Simulation summary

1. MgAl2(100) surface [Cmcm], 4.2 Å film: DFT (PBE) surface energy per unit area 0.84 J m-2
2. Mn2Sb(100) surface [P4/nmm], 7.7 Å film: DFT (PBEsol) (remark: not the ground state) work function 4.32 eV
3. ordered Mg0.75Zn0.25O [P-43m]: HSE06@PBE theoretical band gap 4.31 eV
4. zinc-blende BP [F-43m]: DFT (PBE) (remark: doubtful: it includes the strain energy of another functional's geometry) E_f -0.42 eV atom⁻¹ [observed: formation enthalpy = -115 kJ/mol, or -0.598 eV per atom (give or take 0.024, from β-rhombohedral boron and white phosphorus, at 298 K, by fluorine combustion calorimetry)]
5. MoN [P31c]: DFT (PBE) electronic DOS in a window of about ±0.4 eV centered on the Fermi energy 0.394 states/eV per atom
6. L12 AlFe3(111) surface [Pm-3m], 6.2 Å film: DFT (PBE) (remark: doubtful) degree of spin polarisation around EF -32.38 %
7. TaW3(010) surface [Cmmm], 4.5 Å film: rev-vdW-DF2 work function 4.88 eV
8. MgLa6Al [P4/mmm]: DFT (PBEsol) electronic DOS in a window of about ±0.4 eV centered on the Fermi energy 1.270 states/eV per atom